Calculated properties

crystal; symmetry; system; theory; remark; computed band gap [eV]; observed
Pb2SnTiO6 (lead tin titanium oxide); P21/c; -; DFT-LDA; -; 1.5; -
HfTiBN; R3m; +0.5% biaxial strain in the (0001) plane; GGA-PBE; -; 0.0; -
alpha-cristobalite SiO2; P41212; -; r²SCAN; -; 6.2; SiO2 (phase not stated): band gap 9.0 eV (indirect)
Re3Fe3Pt2 intermetallic; Amm2; -; LAK; -; 0.0; -
Y2Al5BN8; P3m1; at 9 GPa; r²SCAN; -; 2.0; -
Cd4Te3Se; P-43m; on the lattice of Hg4Te3Se; PBE0; -; 2.0; -
TiAl3 (titanium trialuminide); I4/mmm; on the lattice of HfAl3; GGA-PBE; -; 0.0; unstrained TiAl3 (phase not stated): band gap 0 eV (metallic, no gap)
MgSnSb2 (magnesium tin antimonide); Ima2; -; HSEsol; -; 0.0; -
monoclinic sodium carbonate; -; +1% biaxial strain in the (010) plane; HSE06@PBE; -; 5.6; -
TiSiC2; P63mc; +3% uniaxial strain along [0001], other dimensions held; BLYP; -; 1.2; -
TaReS3Se; P3m1; -; HSE; -; 0.0; -
Al4AsP3; P-43m; -; GW (G0W0 from PBE); -; 2.0; -
ScBiAl2O6 (scandium bismuth aluminum oxide); R32; -; GGA-PBE; -; 2.4; -
LaSO; Cmce; +1.5% uniaxial strain along [100], other dimensions held; r2SCAN0; -; 3.3; unstrained LaSO (Cmce): band gap 2.56 eV (powder, diffuse reflectance)
cuprite-type silver oxide; -; -; HSE06+D3(BJ); -; 1.1; band gap 1.4 eV
Si3N2P2; P21/m; -; r²SCAN; doubtful: so small a gap may close between the k-points; 0.1; -
ScTaO4 (scandium tantalate); P-4m2; at 3 GPa; GGA-PBE; -; 2.6; -
InAlN2 (indium aluminum nitride); R3m; at 8 GPa; GGA-PBE; -; 1.0; Al0.5In0.5N (alloy, wurtzite, P63mc): optical gap 2.56 eV (film, sputtered on sapphire, degenerate n-type 10^20-10^21 cm-3, Burstein-Moss shifted)
Zn2MoWO8; I-4; -; mBJ; -; 3.6; -
ZrAl5C6 (zirconium aluminum carbide); C2/m; +4.5% shear strain between [010] and [001]; LAK; -; 0.0; -
PtMoTe4 (platinum molybdenum telluride); P-6m2; +2% biaxial strain in the (0001) plane, other dimensions held; GGA-PBE; -; 0.0; -
Mg2CdO3; P-3m1; on the lattice of Mg2ZnO3; GGA-PBEsol; -; 2.6; -
GaSc3N4 (gallium scandium nitride); P-43m; -; GW (G0W0 from PBE); -; 3.0; -
Al2CTe; R3m; -3% uniaxial strain along [1-100], other dimensions held; RPBE+D3; -; 0.0; -